DFT results

formula, symmetry, case, functional, result, measured
Bi2Te3, C2/m, -, r²SCAN+rVV10, mean atomic volume 34.7 A^3/atom, Bi2Te3 (R-3m): volume = 33.87 Å³/atom (diffraction)
Co21PdAl17Te2, I4mm, -, r2SCAN, net magnetic moment μ 0.15 μB/atom, -
SrZn3O4, "Cmc21, #36", -, G₀W₀@r²SCAN, calculated G0W0 band gap 3.48 eV, -
NaRhSi, "P4/nmm, #129", -, r2SCAN, net magnetic moment μ 0.00 μB/atom, -
Sc3AsS3, "I4132, #214", -, r2SCAN, B_0 69 GPa, -
Ag11CuV12F72, "P2/m, #10", -, r2SCAN, mean atomic volume 14.8 A^3/atom, -
NaCrV4O12, "P-1, #2", -, r²SCAN+U, G 48 GPa; tensile modulus 119 GPa, -
β-domeykite (Cu3As), "P63cm, #185", (10-12) slab, r2SCAN, surface energy σ 0.64 J m-2, -
NaNi2Pt4Au3, R-3m, -, r2SCAN, net magnetic moment μ 0.00 μB/atom, -
Cu(NH3)2Br, "C2/c, #15", -, HSE06, calculated energy gap 3.50 eV, -
KSbO2, "C2/c, #15", -, r²SCAN+rVV10, heat of formation -1.70 eV per atom, -
Cu15CdZnB15S32(011) slab, "P1, #1", -, r2SCAN, surface energy σ 0.37 J m-2, -